Relaxed structures from a DFT study of Fe on Hf's site in HfO2 (P21/c)

They can include metastable forms and reference structures, such as a clean host or a free molecule. Learned potentials proposed many of the starting structures, and made any amorphous part.

A periodic cell (FeHf23O48, charge -2, atomic moments summing to 3.9 μB), relaxed in r2SCAN with forces of up to 0.25 eV/Å left:
72
Lattice="5.9776 -5.1817 -5.2301 5.9776 5.1817 -5.2301 3.3847 0 10.4407" pbc="T T T"
O 8.448 0.849 -7.021
Hf 10.226 -0.203 -6.78
Hf 7.315 -2.839 -6.29
Hf 7.291 2.398 -6.306
O 9.027 -1.719 -6.055
O 10.858 1.232 -5.323
O 6.205 3.911 -5.171
O 11.34 -1.264 -5.105
O 6.228 -1.242 -5.111
O 8.04 -3.435 -4.449
O 8.036 1.731 -4.42
Hf 9.715 -2.392 -4.169
Hf 9.759 2.827 -4.139
Hf 6.868 0.219 -3.711
Hf 11.973 0.212 -3.7
O 8.598 -0.849 -3.427
O 5.202 -3.81 -2.66
O 5.302 1.315 -2.75
O 10.403 1.342 -2.726
O 5.819 -1.332 -2.507
O 10.896 -1.328 -2.49
O 5.738 3.789 -2.47
O 2.515 0.855 -1.828
O 7.609 0.869 -1.807
O 12.716 0.868 -1.814
O 7.607 -4.317 -1.748
Hf 4.227 -0.233 -1.546
Hf 9.326 -0.216 -1.53
Hf 14.469 -0.201 -1.523
Hf 6.429 -2.84 -1.111
Hf 6.422 2.378 -1.098
O 3.059 -1.741 -0.825
O 8.161 -1.727 -0.817
O 8.152 3.447 -0.81
O 4.872 1.247 -0.135
O 9.975 1.257 -0.12
O 5.36 -1.253 0.103
O 10.465 -1.249 0.115
O 7.171 -3.447 0.824
O 7.177 1.724 0.812
O 12.281 1.732 0.803
Hf 8.9 -2.38 1.076
Hf 8.894 2.818 1.074
Hf 6.001 0.213 1.518
Hf 11.117 0.224 1.531
Fe 0.944 0.215 1.588
O 2.679 -0.891 1.819
O 7.733 -0.859 1.789
O 12.821 -0.861 1.78
O 7.724 4.316 1.8
O 9.572 -3.864 2.452
O 4.448 1.341 2.483
O 9.535 1.348 2.488
O 4.984 -1.336 2.73
O 10.023 -1.345 2.722
O 10.053 3.851 2.692
O 6.757 0.879 3.408
Hf 3.322 -0.219 3.655
Hf 8.469 -0.226 3.696
Hf 5.581 -2.803 4.137
Hf 5.582 2.379 4.133
O 7.283 -1.706 4.41
O 7.271 3.49 4.409
O 9.038 -3.851 5.008
O 4.019 1.266 5.091
O 9.113 1.252 5.093
O 4.482 -1.25 5.323
O 6.34 1.729 6.015
Hf 8.086 -2.433 6.307
Hf 8.073 2.86 6.297
Hf 5.171 0.216 6.72
O 6.882 -0.886 7.007

A periodic cell (FeHf23O48, atomic moments summing to 3.9 μB), relaxed in r2SCAN with forces of up to 0.27 eV/Å left:
72
Lattice="5.9776 -5.1817 -5.2301 5.9776 5.1817 -5.2301 3.3847 0 10.4407" pbc="T T T"
O 8.501 0.897 -7.036
Hf 10.192 -0.251 -6.763
Hf 7.264 -2.842 -6.315
Hf 7.286 2.414 -6.308
O 9 -1.743 -6.008
O 10.826 1.281 -5.383
O 11.311 -1.258 -5.113
O 6.213 -1.232 -5.116
O 6.214 3.972 -5.123
O 7.952 -3.515 -4.371
O 8.035 1.745 -4.403
Hf 9.764 2.785 -4.178
Hf 9.726 -2.399 -4.138
Hf 6.862 0.22 -3.706
Hf 11.989 0.205 -3.713
O 8.571 -0.881 -3.423
O 5.468 -3.936 -2.817
O 10.399 1.321 -2.764
O 5.306 1.338 -2.733
O 5.778 -1.367 -2.507
O 10.888 -1.35 -2.512
O 5.809 3.835 -2.486
O 2.506 0.867 -1.807
O 7.605 0.85 -1.804
O 12.701 0.861 -1.834
O 7.637 -4.344 -1.714
Hf 4.216 -0.216 -1.544
Hf 9.334 -0.217 -1.538
Hf 14.466 -0.189 -1.53
Hf 6.445 -2.793 -1.098
Hf 6.444 2.371 -1.093
O 3.043 -1.71 -0.79
O 8.166 -1.738 -0.824
O 8.179 3.443 -0.831
O 4.862 1.254 -0.118
O 9.984 1.259 -0.132
O 5.362 -1.256 0.101
O 10.465 -1.249 0.112
O 7.168 -3.452 0.799
O 7.179 1.728 0.803
O 12.301 1.711 0.783
Hf 8.901 -2.373 1.081
Hf 8.902 2.812 1.079
Hf 6.006 0.226 1.509
Hf 11.123 0.223 1.527
O 7.714 -0.871 1.794
O 12.823 -0.886 1.823
O 2.525 -0.793 1.803
Fe 1.053 0.216 1.767
O 7.725 4.313 1.787
O 9.577 -3.856 2.438
O 4.416 1.314 2.489
O 9.552 1.338 2.486
O 4.856 -1.35 2.688
O 10.021 -1.341 2.726
O 10.044 3.85 2.705
O 6.74 0.879 3.396
Hf 3.397 -0.214 3.74
Hf 8.461 -0.209 3.691
Hf 5.576 -2.821 4.127
Hf 5.595 2.388 4.142
O 7.252 -1.685 4.409
O 7.29 3.491 4.415
O 8.996 -3.802 4.939
O 4.024 1.26 5.097
O 9.123 1.273 5.093
O 4.501 -1.252 5.331
O 6.347 1.73 6.013
Hf 8.073 -2.418 6.258
Hf 8.082 2.86 6.293
Hf 5.186 0.221 6.733
O 6.877 -0.89 7.021

A periodic cell (FeHf23O48, charge +2), relaxed in r2SCAN with forces of up to 0.32 eV/Å left:
72
Lattice="5.9776 -5.1817 -5.2301 5.9776 5.1817 -5.2301 3.3847 0 10.4407" pbc="T T T"
O 8.518 0.92 -7.047
Hf 10.195 -0.22 -6.761
Hf 7.339 2.39 -6.305
O 8.995 -1.762 -5.926
O 10.84 1.284 -5.376
O 6.239 -1.21 -5.126
O 11.358 -1.237 -5.117
O 6.241 4.159 -4.953
O 7.558 -3.866 -4.383
O 8.083 1.687 -4.427
Hf 9.791 2.755 -4.17
Hf 9.911 -2.305 -4.13
Hf 4.717 2.877 -4.12
Hf 6.886 0.213 -3.705
Hf 12.042 0.24 -3.716
O 8.574 -0.971 -3.404
O 5.382 -3.947 -2.796
O 10.432 1.304 -2.753
O 5.342 1.363 -2.723
O 5.784 -1.353 -2.512
O 10.956 -1.345 -2.521
O 5.881 3.892 -2.467
O 12.756 0.92 -1.864
O 7.593 -4.42 -1.825
O 7.649 0.847 -1.812
O 2.512 0.915 -1.785
Hf 4.219 -0.196 -1.531
Hf 9.364 -0.226 -1.541
Hf 14.475 -0.162 -1.524
Hf 6.424 -2.798 -1.132
Hf 6.495 2.35 -1.092
O 8.176 -1.767 -0.86
O 8.188 3.464 -0.801
O 3.037 -1.664 -0.737
O 4.874 1.275 -0.115
O 10.002 1.264 -0.133
O 5.381 -1.265 0.095
O 10.481 -1.244 0.093
O 7.219 -3.489 0.722
O 7.196 1.721 0.795
O 12.332 1.695 0.767
Hf 8.904 -2.366 1.04
Hf 8.921 2.812 1.108
Hf 6.009 0.212 1.497
Hf 11.136 0.232 1.505
O 7.712 -0.885 1.799
Fe 1.035 0.077 1.795
O 7.748 4.312 1.815
O 2.485 -0.946 1.896
O 12.813 -0.921 1.877
O 9.596 -3.835 2.401
O 4.357 1.307 2.441
O 9.579 1.337 2.484
O 4.874 -1.339 2.699
O 10.022 -1.306 2.696
O 10.049 3.863 2.778
O 6.74 0.905 3.372
Hf 3.435 -0.225 3.748
Hf 8.459 -0.173 3.69
Hf 10.631 -2.753 4.014
Hf 5.587 -2.81 4.14
Hf 5.637 2.403 4.165
O 7.249 -1.632 4.447
O 7.347 3.512 4.448
O 8.976 -3.674 4.842
O 4.061 1.267 5.071
O 9.144 1.33 5.093
O 4.51 -1.254 5.362
O 6.375 1.735 6.02
Hf 8.067 -2.39 6.287
Hf 5.195 0.231 6.739
O 6.866 -0.886 7.06

A periodic cell (FeHf23O48, charge +2, atomic moments summing to 3.7 μB), relaxed in r2SCAN with forces of up to 0.13 eV/Å left:
72
Lattice="5.9776 -5.1817 -5.2301 5.9776 5.1817 -5.2301 3.3847 0 10.4407" pbc="T T T"
O 8.516 0.904 -7.049
Hf 10.185 -0.255 -6.745
Hf 7.343 2.383 -6.334
O 8.974 -1.757 -5.959
O 10.833 1.274 -5.402
O 11.297 -1.281 -5.114
O 6.204 -1.195 -5.121
O 6.236 4.209 -4.962
O 7.851 -3.681 -4.355
O 8.055 1.727 -4.426
Hf 9.781 2.769 -4.177
Hf 9.76 -2.404 -4.116
Hf 6.866 0.229 -3.702
Hf 11.991 0.198 -3.731
O 8.544 -0.936 -3.413
O 5.433 -3.95 -2.844
O 10.398 1.302 -2.777
O 5.317 1.371 -2.72
O 5.762 -1.354 -2.508
O 10.896 -1.362 -2.524
O 5.878 3.886 -2.48
O 12.702 0.893 -1.868
O 7.604 -4.374 -1.835
O 2.504 0.895 -1.81
O 7.623 0.858 -1.811
Hf 4.216 -0.2 -1.533
Hf 9.339 -0.226 -1.543
Hf 14.451 -0.145 -1.544
Hf 6.431 -2.785 -1.125
Hf 6.471 2.359 -1.069
O 3.041 -1.686 -0.777
O 8.16 -1.748 -0.836
O 8.168 3.466 -0.794
O 4.861 1.249 -0.104
O 9.984 1.254 -0.135
O 5.374 -1.274 0.102
O 10.473 -1.257 0.098
O 7.202 -3.511 0.726
O 7.194 1.7 0.807
O 12.31 1.696 0.773
Hf 8.897 -2.38 1.056
Hf 8.906 2.81 1.102
Hf 6.001 0.205 1.509
Hf 11.122 0.21 1.503
O 2.514 -0.863 1.837
O 7.702 -0.905 1.817
Fe 1.019 0.12 1.763
O 7.715 4.3 1.805
O 12.819 -0.92 1.862
O 9.572 -3.859 2.415
O 4.41 1.296 2.487
O 9.574 1.321 2.477
O 4.852 -1.351 2.703
O 10.024 -1.337 2.712
O 10.027 3.852 2.766
O 6.76 0.892 3.394
Hf 3.412 -0.226 3.749
Hf 8.487 -0.181 3.686
Hf 5.552 -2.829 4.13
Hf 10.63 -2.816 4.082
Hf 5.612 2.398 4.145
O 7.226 -1.643 4.428
O 7.342 3.506 4.437
O 8.928 -3.684 4.858
O 4.042 1.262 5.079
O 9.141 1.35 5.087
O 4.497 -1.258 5.353
O 6.364 1.731 6.013
Hf 8.064 -2.398 6.274
Hf 8.091 2.869 6.309
Hf 5.18 0.228 6.733
O 6.854 -0.887 7.032

A periodic cell (FeHf23O48, charge +4), relaxed in r2SCAN with forces of up to 0.51 eV/Å left:
72
Lattice="5.9776 -5.1817 -5.2301 5.9776 5.1817 -5.2301 3.3847 0 10.4407" pbc="T T T"
O 8.577 0.86 -7.109
Hf 10.268 -0.281 -6.807
Hf 7.323 -2.742 -6.392
Hf 7.402 2.245 -6.403
O 9.019 -1.759 -6.007
O 10.808 1.279 -5.396
O 11.333 -1.259 -5.163
O 6.207 -1.302 -5.122
O 8.021 1.733 -4.439
O 7.894 -3.485 -4.251
Hf 9.742 2.766 -4.174
Hf 9.842 -2.358 -4.119
Hf 11.939 0.237 -3.79
Hf 6.87 0.187 -3.701
Fe 7.126 -4.758 -3.384
O 8.579 -0.923 -3.44
O 5.515 -3.896 -2.782
O 10.38 1.305 -2.785
O 5.285 1.288 -2.717
O 5.857 3.813 -2.561
O 10.939 -1.363 -2.543
O 5.739 -1.344 -2.495
O 12.675 0.863 -1.899
O 7.619 0.836 -1.835
O 2.476 0.885 -1.769
O 7.655 -4.32 -1.73
Hf 14.323 -0.244 -1.748
Hf 9.35 -0.223 -1.564
Hf 4.192 -0.199 -1.498
Hf 6.41 -2.725 -1.066
Hf 6.461 2.347 -1.12
O 8.189 3.414 -0.856
O 2.983 -1.688 -0.756
O 8.163 -1.742 -0.834
O 9.999 1.241 -0.157
O 4.841 1.26 -0.093
O 5.335 -1.263 0.113
O 10.487 -1.282 0.066
O 0.23 -0.073 0.355
O 12.336 1.661 0.748
O 7.176 -3.467 0.768
O 7.179 1.691 0.782
Hf 8.893 -2.386 1.058
Hf 8.903 2.727 1.056
Hf 5.999 0.206 1.516
Hf 11.139 0.171 1.458
O 7.696 4.285 1.698
O 7.703 -0.901 1.809
O 12.831 -0.941 1.825
O 2.459 -0.758 1.84
O 9.591 1.265 2.448
O 9.526 -3.854 2.475
O 4.397 1.311 2.508
O 4.83 -1.351 2.698
O 10.051 -1.349 2.689
O 9.995 3.8 2.802
O 6.737 0.858 3.415
Hf 8.456 -0.215 3.667
Hf 3.428 -0.249 3.789
Hf 5.566 -2.826 4.111
Hf 5.591 2.371 4.14
O 7.307 -1.754 4.418
O 7.437 3.427 4.464
O 9.037 -4.023 5.004
O 4.039 1.24 5.117
O 9.157 1.315 5.083
O 4.503 -1.286 5.368
O 6.3 1.7 6.064
Hf 7.981 -2.342 6.317
Hf 7.965 2.715 6.354
Hf 5.112 0.185 6.786
O 6.809 -0.911 7.066

A periodic cell (FeHf23O48, charge +4, atomic moments summing to 3.7 μB), relaxed in r2SCAN with forces of up to 0.15 eV/Å left:
72
Lattice="5.9776 -5.1817 -5.2301 5.9776 5.1817 -5.2301 3.3847 0 10.4407" pbc="T T T"
O 8.533 0.903 -7.064
Hf 10.203 -0.239 -6.748
Hf 7.361 2.36 -6.35
O 8.977 -1.741 -5.961
O 10.839 1.277 -5.399
O 11.304 -1.278 -5.124
O 6.208 -1.205 -5.119
O 6.198 4.299 -4.942
O 7.785 -3.714 -4.374
O 8.068 1.714 -4.436
Hf 9.788 2.766 -4.177
Hf 9.796 -2.392 -4.114
Hf 6.867 0.225 -3.705
Hf 11.987 0.201 -3.74
O 8.536 -0.958 -3.412
O 5.418 -3.951 -2.849
O 10.415 1.303 -2.771
O 5.319 1.368 -2.713
O 10.905 -1.359 -2.535
O 5.753 -1.34 -2.503
O 5.887 3.889 -2.486
O 12.722 0.888 -1.862
O 7.603 -4.362 -1.843
O 2.506 0.916 -1.802
O 7.644 0.874 -1.82
Hf 14.433 -0.195 -1.575
Hf 4.222 -0.182 -1.515
Hf 9.355 -0.221 -1.547
Hf 6.425 -2.773 -1.119
Hf 6.467 2.357 -1.065
O 3.032 -1.673 -0.778
O 8.153 -1.731 -0.835
O 8.162 3.475 -0.801
O 4.857 1.258 -0.093
O 9.994 1.253 -0.139
O 5.371 -1.271 0.104
O 10.479 -1.265 0.087
O 7.212 -3.516 0.726
O 7.203 1.688 0.804
O 12.316 1.699 0.783
Hf 8.899 -2.379 1.057
Hf 8.92 2.788 1.094
Hf 5.997 0.195 1.517
Hf 11.115 0.2 1.493
O 2.491 -0.869 1.835
O 7.702 -0.906 1.815
Fe 0.98 0.095 1.782
O 7.711 4.282 1.788
O 12.817 -0.933 1.855
O 9.554 -3.847 2.449
O 4.403 1.302 2.493
O 9.579 1.31 2.478
O 4.847 -1.346 2.701
O 10.035 -1.326 2.701
O 10.03 3.844 2.765
O 6.753 0.873 3.418
Hf 3.418 -0.211 3.748
Hf 8.493 -0.174 3.684
Hf 5.549 -2.821 4.122
Hf 10.654 -2.772 4.057
Hf 5.597 2.395 4.133
O 7.281 -1.702 4.416
O 7.343 3.479 4.432
O 8.91 -3.691 4.874
O 4.041 1.264 5.097
O 9.151 1.357 5.089
O 4.505 -1.264 5.348
O 6.365 1.724 6.032
Hf 8.045 -2.361 6.318
Hf 8.097 2.853 6.307
Hf 5.142 0.219 6.745
O 6.836 -0.87 7.036

A periodic cell (FeHf23O48, charge -4, atomic moments summing to 2.2 μB), relaxed in r2SCAN with forces of up to 0.17 eV/Å left:
72
Lattice="5.9776 -5.1817 -5.2301 5.9776 5.1817 -5.2301 3.3847 0 10.4407" pbc="T T T"
O 8.45 0.841 -7.033
Hf 10.318 -0.182 -6.787
Hf 7.344 -2.877 -6.277
Hf 7.283 2.391 -6.319
O 9.048 -1.71 -6.063
O 10.784 1.242 -5.253
O 6.133 3.827 -5.275
O 11.349 -1.31 -5.082
O 6.235 -1.249 -5.129
O 8.048 -3.432 -4.51
O 8.018 1.723 -4.44
Hf 9.67 -2.408 -4.173
Hf 9.732 2.836 -4.133
Hf 6.856 0.215 -3.719
Hf 11.951 0.209 -3.723
O 8.58 -0.858 -3.407
Fe 6.816 -5.015 -2.77
O 5.284 1.275 -2.769
O 10.388 1.36 -2.711
O 5.056 -3.707 -2.643
O 5.843 -1.316 -2.518
O 10.869 -1.314 -2.473
O 5.758 3.681 -2.517
O 8.023 -3.782 -1.889
O 2.536 0.848 -1.868
O 12.708 0.892 -1.857
O 7.627 0.916 -1.85
Hf 4.236 -0.264 -1.563
Hf 9.316 -0.216 -1.514
Hf 14.471 -0.204 -1.531
Hf 6.434 -2.887 -1.121
Hf 6.418 2.352 -1.088
O 3.037 -1.735 -0.827
O 8.154 3.443 -0.769
O 8.095 -1.559 -0.692
O 4.887 1.218 -0.16
O 9.98 1.249 -0.118
O 5.336 -1.272 0.106
O 10.478 -1.262 0.128
O 7.211 -3.517 0.771
O 7.217 1.663 0.785
O 12.281 1.714 0.766
Hf 8.915 -2.382 1.063
Hf 8.904 2.819 1.072
Hf 6.012 0.191 1.505
Hf 11.152 0.213 1.544
O 2.613 -0.923 1.836
O 12.857 -0.864 1.775
O 7.698 4.278 1.817
O 7.706 -0.932 1.85
O 9.582 -3.898 2.416
O 4.533 1.339 2.43
O 9.54 1.331 2.478
O 10.026 -1.361 2.709
O 4.969 -1.32 2.716
O 10.064 3.844 2.656
O 6.802 0.899 3.383
Hf 3.246 -0.185 3.599
Hf 8.48 -0.25 3.692
Hf 5.559 -2.793 4.123
Hf 5.579 2.362 4.105
O 7.24 -1.665 4.419
O 7.2 3.532 4.411
O 8.975 -3.801 4.918
O 9.107 1.219 5.084
O 4.06 1.272 5.092
O 4.488 -1.268 5.321
O 6.367 1.697 5.978
Hf 8.094 -2.438 6.267
Hf 8.076 2.844 6.255
Hf 5.174 0.205 6.69
O 6.88 -0.911 7

A periodic cell (FeHf23O48, charge -4, atomic moments summing to 3.8 μB), relaxed in r2SCAN with forces of up to 0.19 eV/Å left:
72
Lattice="5.9776 -5.1817 -5.2301 5.9776 5.1817 -5.2301 3.3847 0 10.4407" pbc="T T T"
O 8.464 0.857 -7.022
Hf 10.311 -0.19 -6.754
Hf 7.328 -2.873 -6.276
Hf 7.286 2.401 -6.303
O 9.028 -1.72 -6.043
O 10.678 1.266 -5.25
O 6.148 3.862 -5.247
O 11.303 -1.346 -5.083
O 6.233 -1.242 -5.12
O 8.002 -3.444 -4.465
O 7.996 1.747 -4.411
Hf 9.661 -2.415 -4.15
Hf 9.77 2.814 -4.131
Hf 11.956 0.203 -3.773
Hf 6.853 0.218 -3.707
O 8.572 -0.854 -3.404
O 5.284 1.29 -2.756
O 5.16 -3.788 -2.686
O 10.385 1.344 -2.702
O 5.817 -1.344 -2.513
O 10.861 -1.334 -2.483
O 5.748 3.726 -2.507
O 2.527 0.847 -1.853
O 12.705 0.871 -1.851
O 7.982 -3.898 -1.82
O 7.609 0.898 -1.823
Hf 4.235 -0.271 -1.555
Hf 9.318 -0.219 -1.514
Hf 14.464 -0.197 -1.539
Hf 6.425 -2.933 -1.078
Hf 6.396 2.36 -1.09
O 3.044 -1.736 -0.827
O 8.111 3.494 -0.802
O 8.119 -1.605 -0.717
O 4.867 1.212 -0.147
O 9.97 1.262 -0.116
O 5.357 -1.268 0.098
O 10.49 -1.243 0.126
O 7.204 1.693 0.781
O 12.285 1.715 0.778
O 7.16 -3.418 0.85
Hf 8.908 -2.373 1.063
Hf 8.903 2.826 1.059
Hf 6.019 0.194 1.501
Hf 11.148 0.219 1.554
O 2.675 -0.904 1.806
O 7.739 -0.874 1.831
O 12.838 -0.874 1.792
O 7.709 4.295 1.793
Fe 0.968 0.141 2.053
O 9.582 -3.889 2.419
O 4.524 1.325 2.441
O 9.543 1.346 2.485
O 10.029 -1.356 2.721
O 5.009 -1.336 2.712
O 10.057 3.846 2.66
O 6.793 0.9 3.391
Hf 3.294 -0.196 3.605
Hf 8.477 -0.239 3.699
Hf 5.582 -2.815 4.121
Hf 5.579 2.369 4.112
O 7.253 -1.672 4.419
O 7.222 3.518 4.407
O 8.971 -3.796 4.914
O 9.103 1.232 5.091
O 4.066 1.274 5.099
O 4.476 -1.262 5.309
O 6.368 1.705 5.992
Hf 8.104 -2.443 6.289
Hf 8.075 2.857 6.269
Hf 5.175 0.209 6.698
O 6.87 -0.913 7.002

A periodic cell (FeHf23O48, charge -3, atomic moments summing to 3.1 μB), relaxed in r2SCAN with forces of up to 0.12 eV/Å left:
72
Lattice="5.9776 -5.1817 -5.2301 5.9776 5.1817 -5.2301 3.3847 0 10.4407" pbc="T T T"
O 8.418 0.804 -7.007
Hf 10.249 -0.207 -6.796
Hf 7.319 -2.895 -6.258
Hf 7.308 2.372 -6.328
O 9.035 -1.715 -6.049
O 10.865 1.214 -5.28
O 6.17 3.845 -5.2
O 6.229 -1.25 -5.119
O 11.371 -1.26 -5.1
O 8.045 -3.35 -4.4
O 8.038 1.752 -4.418
Hf 9.752 -2.358 -4.178
Hf 4.698 -2.452 -4.109
Hf 9.793 2.809 -4.145
Hf 6.876 0.207 -3.731
Hf 11.988 0.222 -3.689
O 8.628 -0.821 -3.437
O 5.322 1.278 -2.774
O 10.406 1.344 -2.71
O 5.082 -3.728 -2.562
O 5.862 -1.324 -2.52
O 10.906 -1.322 -2.495
O 5.667 3.724 -2.454
O 2.603 0.903 -1.894
O 7.615 0.864 -1.812
O 12.715 0.864 -1.805
O 7.627 -4.298 -1.656
Hf 4.244 -0.244 -1.569
Hf 9.326 -0.219 -1.527
Hf 14.493 -0.194 -1.527
Hf 6.425 -2.861 -1.12
Hf 6.42 2.368 -1.111
O 3.092 -1.777 -0.854
O 8.166 -1.717 -0.811
O 8.16 3.424 -0.835
O 4.875 1.245 -0.141
O 9.962 1.253 -0.121
O 5.373 -1.255 0.096
O 10.475 -1.249 0.108
O 7.177 1.73 0.813
O 12.243 1.748 0.821
O 7.163 -3.417 0.864
Fe 1.218 0.104 0.894
Hf 8.907 -2.385 1.074
Hf 8.901 2.815 1.064
Hf 6.003 0.207 1.517
Hf 11.111 0.214 1.529
O 2.743 -0.863 1.779
O 12.817 -0.855 1.761
O 7.744 -0.849 1.78
O 7.745 4.325 1.791
O 9.582 -3.886 2.453
O 4.457 1.349 2.474
O 9.53 1.344 2.478
O 10.015 -1.371 2.713
O 5.005 -1.345 2.715
O 10.08 3.841 2.681
O 6.763 0.874 3.402
Hf 3.273 -0.196 3.636
Hf 8.476 -0.246 3.696
Hf 5.581 -2.795 4.142
Hf 5.589 2.373 4.122
O 7.264 -1.688 4.409
O 7.27 3.484 4.397
O 8.919 -3.816 5.034
O 9.122 1.236 5.082
O 4.033 1.271 5.093
O 4.478 -1.25 5.315
O 6.346 1.723 5.992
Hf 8.057 2.84 6.309
Hf 5.18 0.212 6.714
O 6.888 -0.883 6.996

A periodic cell (FeHf23O48, charge -1, atomic moments summing to 4.9 μB), relaxed in r2SCAN:
72
Lattice="5.9776 -5.1817 -5.2301 5.9776 5.1817 -5.2301 3.3847 0 10.4407" pbc="T T T"
O 8.468 0.872 -7.029
Hf 10.217 -0.215 -6.777
Hf 7.296 -2.828 -6.311
Hf 7.295 2.395 -6.305
O 9.016 -1.727 -6.032
O 10.848 1.251 -5.346
O 11.329 -1.26 -5.104
O 6.222 -1.243 -5.111
O 6.222 3.959 -5.11
O 8.014 -3.47 -4.424
O 8.04 1.729 -4.417
Hf 9.736 -2.383 -4.153
Hf 9.759 2.816 -4.148
Hf 6.865 0.219 -3.707
Hf 11.981 0.214 -3.706
O 8.585 -0.868 -3.423
O 5.29 -3.859 -2.721
O 5.302 1.318 -2.742
O 10.406 1.337 -2.738
O 5.803 -1.344 -2.504
O 10.895 -1.334 -2.497
O 5.752 3.803 -2.474
O 7.624 -4.314 -1.802
O 2.509 0.863 -1.815
O 7.61 0.868 -1.81
O 12.718 0.873 -1.822
Hf 4.222 -0.227 -1.54
Hf 9.326 -0.217 -1.531
Hf 14.464 -0.197 -1.523
Hf 6.434 -2.835 -1.116
Hf 6.428 2.377 -1.097
O 3.052 -1.731 -0.811
O 8.158 -1.729 -0.82
O 8.156 3.455 -0.813
O 4.865 1.251 -0.127
O 9.976 1.258 -0.125
O 5.358 -1.255 0.107
O 10.465 -1.251 0.112
O 7.181 -3.467 0.794
O 7.177 1.724 0.806
O 12.287 1.723 0.795
Hf 8.896 -2.378 1.071
Hf 8.893 2.817 1.08
Hf 6.003 0.217 1.515
Hf 11.115 0.224 1.527
Fe 1.015 0.224 1.555
O 2.621 -0.866 1.806
O 7.722 -0.871 1.796
O 12.815 -0.872 1.796
O 7.721 4.313 1.803
O 9.568 -3.855 2.456
O 4.439 1.335 2.482
O 9.54 1.343 2.488
O 4.928 -1.336 2.722
O 10.023 -1.339 2.723
O 10.042 3.851 2.715
O 6.751 0.876 3.406
Hf 3.342 -0.215 3.684
Hf 8.464 -0.219 3.696
Hf 5.577 -2.805 4.137
Hf 5.587 2.379 4.137
O 7.279 -1.707 4.411
O 7.293 3.481 4.416
O 9.055 -3.855 5.018
O 4.016 1.261 5.091
O 9.117 1.265 5.096
O 4.487 -1.253 5.336
O 6.335 1.729 6.019
Hf 8.072 -2.422 6.301
Hf 8.07 2.853 6.309
Hf 5.17 0.217 6.73
O 6.873 -0.886 7.017

A periodic cell (FeHf23O48, charge +1, atomic moments summing to 2.9 μB), relaxed in r2SCAN with forces of up to 0.19 eV/Å left:
72
Lattice="5.9776 -5.1817 -5.2301 5.9776 5.1817 -5.2301 3.3847 0 10.4407" pbc="T T T"
O 8.505 0.901 -7.038
Hf 10.179 -0.252 -6.748
Hf 7.326 2.387 -6.322
O 8.976 -1.765 -5.965
O 10.825 1.276 -5.39
O 11.296 -1.276 -5.112
O 6.211 -1.204 -5.122
O 6.246 4.169 -4.973
O 8.049 1.729 -4.417
O 7.858 -3.682 -4.343
Hf 9.779 2.767 -4.175
Hf 9.754 -2.402 -4.124
Hf 6.863 0.225 -3.702
Hf 11.997 0.202 -3.726
O 8.552 -0.925 -3.418
O 5.428 -3.94 -2.824
O 10.401 1.305 -2.772
O 5.317 1.373 -2.72
O 5.771 -1.351 -2.511
O 10.898 -1.364 -2.524
O 5.875 3.891 -2.483
O 12.704 0.888 -1.865
O 7.607 -4.374 -1.83
O 2.499 0.885 -1.805
O 7.621 0.853 -1.81
Hf 4.205 -0.206 -1.537
Hf 9.34 -0.224 -1.545
Hf 14.457 -0.141 -1.532
Hf 6.427 -2.791 -1.13
Hf 6.471 2.363 -1.078
O 8.165 -1.755 -0.845
O 3.038 -1.694 -0.77
O 8.172 3.465 -0.804
O 4.863 1.25 -0.11
O 9.984 1.256 -0.135
O 5.372 -1.272 0.098
O 10.47 -1.251 0.099
O 7.199 -3.506 0.725
O 7.19 1.713 0.795
O 12.305 1.697 0.778
Hf 8.896 -2.377 1.054
Hf 8.902 2.816 1.102
Hf 6.007 0.215 1.503
Hf 11.117 0.216 1.512
O 2.516 -0.866 1.833
O 7.705 -0.896 1.8
Fe 1.04 0.125 1.76
O 7.719 4.305 1.806
O 12.817 -0.908 1.861
O 9.582 -3.856 2.409
O 4.404 1.297 2.479
O 9.567 1.328 2.479
O 4.854 -1.352 2.701
O 10.016 -1.34 2.715
O 10.03 3.853 2.764
O 6.753 0.903 3.375
Hf 3.414 -0.226 3.745
Hf 8.456 -0.201 3.69
Hf 5.577 -2.818 4.138
Hf 10.619 -2.826 4.09
Hf 5.623 2.393 4.143
O 7.218 -1.637 4.429
O 7.345 3.507 4.441
O 8.943 -3.709 4.869
O 4.045 1.262 5.072
O 9.132 1.328 5.091
O 4.492 -1.254 5.357
O 6.361 1.739 6.012
Hf 8.065 -2.404 6.257
Hf 8.087 2.875 6.311
Hf 5.196 0.228 6.733
O 6.865 -0.888 7.041
